CsS2 (I4/mmm, no. 139) / r2SCAN meta-GGA / lowest Γ-point phonon frequency excluding acoustic modes (imaginary reported as negative): 100.1 cm-1
ordered Rh3Ge0.5Si0.5 (P4/mmm, no. 123) / DFT (PBE) / density of electronic states g(E) within roughly 0.2 eV on either side of the Fermi level: 1.160 states/eV per atom
W2MoVS8 (Pmm2, no. 25) / GFN1-xTB (tight binding) / lowest Γ-point phonon frequency excluding acoustic modes (imaginary reported as negative): 19.99 cm-1
CdZn2S2Te (Imm2, no. 44), fixed MgZn2S2Te cell / DFT (PBE) (remark: doubtful) / one-third of the trace of the high-frequency dielectric tensor: 7.366 / zero-frequency electronic refractive index (directional average): 2.714
PbSrRu2O6 (Imm2, no. 44), fixed BaSrRu2O6 cell / DFT (PBE) / mean distance to the closest neighbouring atom: 2.131 angstrom / avg. NN distance at the Pb site (12 neighbors): 2.846 angstrom
TiTaMo4 (Amm2, no. 38), [001] axis strained uniaxially by +1.6% / EAM (force field) / energy relative to the unstrained structure: 3.360 meV per atom / uniaxial stress σ (positive in tension): 4.160 GPa
Cs3Cl2Br (Immm, no. 71), [100] axis strained uniaxially by -1.2% / DFT (PBEsol) / lowest Γ-point phonon frequency excluding acoustic modes (imaginary reported as negative): 40.33 cm-1 / one-third of the trace of the high-frequency dielectric tensor: 2.560 / zero-frequency electronic refractive index (directional average): 1.600
LaGaAlSb3 (P3m1, no. 156) / PET-MAD-S 1.6 (machine-learned potential) / lowest Γ-point phonon frequency excluding acoustic modes (imaginary reported as negative): 30.86 cm-1
double perovskite Cs2KScCl6 / DFT (PBEsol) / calculated Eg^dir: 4.097 eV
ordered Sn0.5Ge2Si0.5N4 (R3m, no. 160) / HSE06@PBE / calculated E_gap: 3.2 eV
α-Zr / DFT (PBE) / density of electronic states g(E) within roughly 0.2 eV on either side of the Fermi level: 1.018 states/eV per atom / ⟨vF⟩: 3.306 10⁵ m/s / free-carrier plasma energy averaged over all directions: 3.958 eV / intraband plasma energy for polarisation parallel to the basal plane: 3.815 eV / free-carrier plasma energy in the c direction: 4.230 eV / mean ρ0 × λ over crystal directions: 13.64 10⁻¹⁶ Ω m²
Ir3Ge7 (Im-3m), +1% uniaxial strain along [001] / DFT (PBEsol) / volume per atom: 16 Å³/atom
Mg5S4Se (I4/mmm) / SevenNet-0 (machine-learned potential) / GH: 34.42 GPa / VRH Young's modulus: 88.72 GPa / C11: 119.8 GPa / C12: 37.35 GPa / C13: 52.01 GPa / C33: 107.3 GPa
IrPtGeSi (Pm, no. 6), under biaxial strain of -0.5% in the (010) plane / DFT (PBE) / distance from germanium to the furthest atom in its first coordination sphere: 2.944 angstrom / out-of-plane strain ε⊥ for the (010) orientation: 0.498 %
Ru2FeV (Fm-3m, no. 225), fixed Ru2FeSn cell / DFT-LDA / calculated E_gap: 0.0 eV
SnZnO2 (P4mm, no. 99) / r²SCAN+rVV10 / a-axis length: 3.820 angstrom / unit cell dimension c: 4.569 angstrom / mass density: 5.382 g/cc / mean distance to the closest neighbouring atom: 2.044 angstrom / minimum first-shell coordination distance d_min of O: 1.993 angstrom / distance from oxygen to the furthest atom in its first coordination sphere: 2.197 angstrom
MoVS4 (P-6m2), at 2 GPa / vdW-DF-cx / density of electronic states g(E) within roughly 0.2 eV on either side of the Fermi level: 0.358 states/eV per atom / spin polarization ratio near the Fermi energy: -33.99 % / maximum local spin moment: 0.690 μ_B
kyanite (Al2SiO5) (P-1, no. 2), +3% strain along the [001] axis, no transverse cell relaxation / DFT (PBE) / electron effective mass: 0.39 m₀
InGaAlP3 (P3m1, no. 156) / PET-OMAD-S (machine-learned potential) / incompressibility: 74 GPa
In2SiF6 (Fm-3m, no. 225) / rev-vdW-DF2 / electron effective mass: 0.53 m₀
TiCo2Ta (P4/mmm, no. 123) / DFT (PBEsol) (remark: not the ground state; doubtful) / net magnetization: 0.4 Bohr magnetons per atom
CrN (P-6m2) / DFT (PBEsol) / volume per atom: 8 Å³/atom [measured: CrN (Fm-3m): volume = 8.92 Å³/atom (diffraction)]
WTe2, freestanding sheet / DFT (PBE) / CBM depth below vacuum: 3.6 eV
BaHF (F-43m) / LAK / volume per atom: 21 Å³/atom